ordered Ba0.5Sr0.5TiO3 (#25), +0.8% [001] uniaxial strain; DFT (r2SCAN); lattice parameter a 3.933 Å; b-axis length 5.618 Å; c 5.671 Å; mass density 5.522 g cm⁻³; average nearest-neighbor distance 2.073 Å; minimum first-shell coordination distance d_min of O 1.882 Å
TaScBa2O6 (#25); MACE-MPA-0 (machine-learned potential); atomic volume 14.5 Å3/atom
Ga3Sr (#221); MS2 (remark: doubtful); DOS within ~0.2 eV of EF 0.542 states/eV per atom; ⟨vF⟩ 7.775 10⁵ m/s
GeSc2Se2Te2 (#119), -2% biaxial strain parallel to (001); mBJ; electron effective mass 0.50 m0
MoSTe (#216); WC; computed bandgap 0.00 eV
VNbN2 (#25), -0.5% [100] uniaxial strain; DFT (PBEsol); lattice parameter a 2.828 Å; b-axis length 5.494 Å; c 9.821 Å; mass density 7.481 g cm⁻³; average nearest-neighbor distance 2.100 Å; minimum first-shell coordination distance d_min of Nb 2.135 Å
ordered In0.75Ga0.25P0.25Sb0.5As0.25 (#25), uniaxially strained by -3% along [001], zero transverse strain; PET-OMat-S (machine-learned potential) (remark: without LO-TO splitting); highest-frequency Γ mode without LO–TO splitting 296 1/cm
Cu2O (#224); PBE+SOC; atomic volume 13.3 Å3/atom; vs measured: volume = 12.96 Å³/atom (diffraction)
Ga2NI (P3m1); rVV10; E_form -0.07 eV atom⁻¹
IrRu4 (#8), +3% [010] uniaxial strain; MACE-MPA-0 (machine-learned potential); atomic volume 14.2 Å3/atom
NiCrAs (#189); DFT (PBE); total magnetic moment per atom 1.00 Bohr magnetons per atom; vs measured: saturation moment per atom = 0.3713 μB (powder, 4.2 K, SQUID magnetometry)
alpha-PbCsI3; DFT (PBEsol); lattice parameter a 6.261 Å; mass density 4.876 g cm⁻³; average nearest-neighbor distance 3.390 Å; shortest Pb–X distance (X any atom) 3.131 Å; vs measured: a = 6.289 Å (cubic perovskite)
BeMg3Hg3Se7 (R3m), on the lattice of BeMg3Hg3S7; PBEsol+D3(BJ); direction-averaged hole mass mh (harmonic mean) 0.225 m0
PdPtW6 (#123); DFT (PBE); mass density 18.41 g cm⁻³; average nearest-neighbor distance 2.816 Å; lattice parameter a 3.990 Å; c 7.960 Å; average W-site bond length (14 nearest neighbors) 2.985 Å
ordered AlAs0.75P0.25 (#215); PBE+D2; electron effective mass 0.30 m0
SrNiO2 (Pnma), on the lattice of SrZnO2; DFT (PBEsol); average nearest-neighbor distance 2.134 Å; average Ni-site bond length (4 nearest neighbors) 2.060 Å
NbP2 (#139); DFT (PBEsol); θD from the mean sound velocity 602.9 K
Ge2Bi2Te5 (#8); DFT (PBEsol); lattice parameter a 13.55 Å; b-axis length 6.097 Å; c 9.565 Å; mass density 7.077 g cm⁻³; average nearest-neighbor distance 2.873 Å; β angle of the conventional unit cell 134.5 °; vs measured: Ge2Bi2Te5 (trigonal, P-3m1): density = 7.17 g/cm³ (293 K, from X-ray cell)
Fe2NaO3 (#164), uniaxially strained by +1.5% along [1-100], zero transverse strain; DFT (PBE) (remark: not the ground state); maximum local spin moment 3.643 μ_B; elastic strain energy 1.658 meV/atom; σ_uniaxial (tensile > 0) 3.224 GPa
AlB2N3 (#42), under 1 GPa; rev-vdW-DF2; maximum first-shell bond length around boron 1.514 Å; volumetric strain -3.227 %
ordered Mo0.5W0.5 (#35), at the lattice parameters of TaW; DFT (PBEsol); DOS within ~0.2 eV of EF 0.566 states/eV per atom
MoTiS4 (#187), uniaxially strained by +1.5% along [1-100], zero transverse strain; PBE+D3(BJ) (remark: doubtful: the average over energy may be far from the value at the Fermi level itself, and can even change the other way); DOS within ~0.2 eV of EF 0.210 states/eV per atom
MgZn5Sb4 (P-42m); DFT (PBE); lattice parameter a 6.367 Å; c 6.527 Å; mass density 5.261 g cm⁻³; average nearest-neighbor distance 2.757 Å; minimum first-shell coordination distance d_min of Zn 2.721 Å; maximum first-shell bond length around zinc 2.796 Å
NbWO4 (#187); PBE+D3(BJ); E_form -2.04 eV atom⁻¹